DFT results

Within GGA-PBEsol, HfTaGaC (space group R3m) is found to have a theoretical E_g of 0.00 eV.
RbFeO2 (space group I-42d) was studied in HSE06, where its theoretical E_g equals 4.68 eV.
Na2TeI6 (space group R-3) was studied in HSE06, where its theoretical E_g equals 2.57 eV.
NaPt6Zn5 (space group I4/mmm) was studied in r²SCAN, where its theoretical E_g equals 0.00 eV.
Within HSE06, ordered AgTe0.5S1.5 (space group Cmc2_1) is found to have a theoretical E_g of 2.10 eV.
InNbO3 (space group Fd-3m) was studied in HSE06, where its theoretical E_g equals 0.00 eV.
Within r²SCAN, V2Bi (space group I4/mmm) is found to have a theoretical E_g of 0.00 eV.
Within r²SCAN, MnSiF6 (space group Fm-3m) is found to have a theoretical E_g of 4.63 eV.
Ag2SnTe3 (space group Cmc21) was studied in HSE06, where its theoretical E_g equals 0.00 eV. As measured, Ag2SnTe3 (phase not stated) has a band gap of 0.08 eV (electrical).
Cs2LaLuO4 (space group C2/m) was studied in an optimally tuned hybrid with spin-orbit coupling, where its theoretical E_g equals 4.54 eV.
Within DD-r2SCANH, LiB3O5 (space group C222_1) is found to have a theoretical E_g of 8.80 eV. Experiment gives LiB3O5 (Pna21) a band gap of 7.78 eV (298 K, direct).
Sm2Sb3Te (space group P4mm) was studied in r²SCAN (remark: 4f levels left out), where its theoretical E_g equals 0.00 eV.
CdS2O7 (space group C2) was studied in DD-RSH-CAM with spin-orbit coupling, where its theoretical E_g equals 9.31 eV.
BaTa2O6 (space group P-31m) was studied in GGA-PBE, where its theoretical E_g equals 4.33 eV. When BaTa2O6 (orthorhombic) is measured, the band gap is 4.1 eV.
RbK2RhF6 (space group R3) was studied in r²SCAN, where its theoretical E_g equals 2.81 eV.
V2CoB2H (space group P4/mbm) was studied in r²SCAN, where its theoretical E_g equals 0.00 eV.
BaBeTiO4 (space group Cm) was studied in HSE06, where its theoretical E_g equals 5.83 eV.
ZrTiN2Cl2 (space group P21/m) was studied in DD-r2SCANH with spin-orbit coupling, where its theoretical E_g equals 2.56 eV.
Within HSE06, Cs2LiVO4 (space group Cmc21) is found to have a theoretical E_g of 5.63 eV. As measured, Cs2LiVO4 (Cmc21) has a band gap of 3.7 eV (orthorhombic Cmc21, powder, UV-vis-NIR diffuse reflectance).
Within r²SCAN, ScMnBi2 (space group Pnnm) is found to have a theoretical E_g of 0.00 eV.
La3Tl5 (space group Cmcm) was studied in GGA-PBE, where its theoretical E_g equals 0.00 eV.
Within r²SCAN, Ti2Nb3Ge3 (space group Cmcm) is found to have a theoretical E_g of 0.00 eV.
Cs2FeCrBr6 (space group Cc) was studied in r2SCAN+U+rVV10, where its theoretical E_g equals 1.32 eV.
LiAgF4 (space group C2/m) was studied in G0W0 with spin-orbit coupling, where its theoretical E_g equals 4.30 eV.
Lu2Te3 (space group R-3m) was studied in r2SCAN+rVV10, where its theoretical E_g equals 1.19 eV.
Within HSE06, NaCuS (space group Cmcm) is found to have a theoretical E_g of 2.68 eV.
Cs2NaLaI6 (space group Fm-3m) was studied in HSE06, where its theoretical E_g equals 4.22 eV.
Within DD-r2SCANH with spin-orbit coupling, LiZnPO4 (space group Pna2_1) is found to have a theoretical E_g of 8.70 eV.
Hf3Ni2IrAl3 (space group P-62m) was studied in r²SCAN, where its theoretical E_g equals 0.00 eV.
LiPtCrO4 (space group Imma) was studied in r²SCAN, where its theoretical E_g equals 1.55 eV.
ordered Hg0.8Cd0.2O (space group C2) was studied in HSE06+D3, where its theoretical E_g equals 2.37 eV.
TlCaBr3 (space group Cmcm) was studied in DD-RSH-CAM with spin-orbit coupling, where its theoretical E_g equals 5.31 eV.